{"formula": "NiAgIn4", "sg": "P4/mmm", "xc": "WC", "electronic density of states near the Fermi level (within about 0.2 eV) [states/eV per atom]": 0.373}
{"formula": "Ce2 Cl5 N2", "sg": "#65", "case": "pressurized to 3 GPa", "xc": "DFT-HSE06", "remark": "doubtful", "electronic density of states near the Fermi level (within about 0.2 eV) [states/eV per atom]": 0.456}
{"formula": "Al6 Nb1", "sg": "#12", "case": "+1.6% strain applied along the [001] axis", "xc": "DFT (LDA)", "electronic density of states near the Fermi level (within about 0.2 eV) [states/eV per atom]": 0.485}
{"formula": "Al3 Co2 Ti3", "sg": "#189", "xc": "r2SCAN+rVV10", "electronic density of states near the Fermi level (within about 0.2 eV) [states/eV per atom]": 0.418}
{"formula": "PdNO2F6", "sg": "Cmmm", "xc": "SCAN", "electronic density of states near the Fermi level (within about 0.2 eV) [states/eV per atom]": 0.504, "spin polarisation in the vicinity of the Fermi level [%]": -93.58, "maximum local spin moment [μ_B]": 0.364}
{"formula": "Ni3Ge4", "sg": "R-3m", "xc": "mBEEF", "electronic density of states near the Fermi level (within about 0.2 eV) [states/eV per atom]": 0.338}
{"formula": "Au4 Hf1 Sc1 Si2", "sg": "#38", "case": "-2.4% equibiaxial strain in (001), other strain components zero", "xc": "r2SCAN-L", "electronic density of states near the Fermi level (within about 0.2 eV) [states/eV per atom]": 0.261}
{"formula": "Ge5 Pb2 Sn1", "sg": "#25", "case": "uniaxial strain ∥ [001]: -2.25%, transverse dimensions constant", "xc": "MS1", "electronic density of states near the Fermi level (within about 0.2 eV) [states/eV per atom]": 0.121}
{"formula": "Ba1 Ge2 Ir1 Pt1", "sg": "#119", "xc": "DFT (LDA)", "electronic density of states near the Fermi level (within about 0.2 eV) [states/eV per atom]": 0.426}
{"formula": "Co2 La1", "sg": "#227", "case": "nonmagnetic calculation", "xc": "OFR2", "electronic density of states near the Fermi level (within about 0.2 eV) [states/eV per atom]": 1.252}
{"formula": "Co3 Mo1 Si4", "sg": "#146", "xc": "HISS", "electronic density of states near the Fermi level (within about 0.2 eV) [states/eV per atom]": 0.210}
{"formula": "Cd2 La1 N1 Si1", "sg": "#63", "xc": "WC", "electronic density of states near the Fermi level (within about 0.2 eV) [states/eV per atom]": 0.229}
{"formula": "Rh1 Sb1 Te1", "sg": "#31", "xc": "DFT-HSE06", "electronic density of states near the Fermi level (within about 0.2 eV) [states/eV per atom]": 0.066}
{"formula": "Au1 Co2 Sn1", "sg": "#123", "case": "biaxial ε_∥ = -2%, (100) plane", "xc": "LDA (VWN)", "electronic density of states near the Fermi level (within about 0.2 eV) [states/eV per atom]": 0.923, "avg. Fermi velocity v_F [10⁵ m/s]": 1.938, "spin polarisation in the vicinity of the Fermi level [%]": -58.89, "maximum local spin moment [μ_B]": 0.620}
{"formula": "Cu (copper)", "sg": "#225", "xc": "DFT-r2SCAN", "electronic density of states near the Fermi level (within about 0.2 eV) [states/eV per atom]": 0.283, "avg. Fermi velocity v_F [10⁵ m/s]": 11.51, "Hill-averaged shear modulus G_H [GPa]": 56.96, "VRH-averaged elastic modulus E [GPa]": 152.8, "elastic stiffness c11 [GPa]": 198.1, "elastic stiffness c12 [GPa]": 141.9, "observed": "shear modulus = 48.3 GPa (293 K, isotropic aggregate), Young's modulus = 117 GPa (hard temper), C11 = 168.4 GPa (single crystal, 300 K), C12 = 121.4 GPa (fcc)"}
{"formula": "Ge4 Ir2 Pt1", "sg": "#166", "xc": "DFT-HSE06", "electronic density of states near the Fermi level (within about 0.2 eV) [states/eV per atom]": 0.292}